Formula & Symmetry & Method & Remark & Result & observed \\
\hline
half-Heusler LiCdP & F-43m & PBE0 & - & formation enthalpy -0.56 eV/atom & - \\
cubic perovskite CsCaCl3 & Pm-3m & rev-vdW-DF2 & - & unit-cell edge length a 5.374 Å & a = 5.396 Å (perovskite) \\
CeRhAs & Pnma, no. 62 & r²SCANh & - & atomic volume 21.1 Å³ per atom & volume = 19.92 Å³/atom (diffraction) \\
AgBiP₂Se₆ & R-3, no. 148 & revPBE & it relaxed far from the starting structure & unit-cell edge length a 6.853 Å; length of lattice vector c 57.760 Å & a = 6.644, c = 39.636 Å (powder X-ray diffraction) \\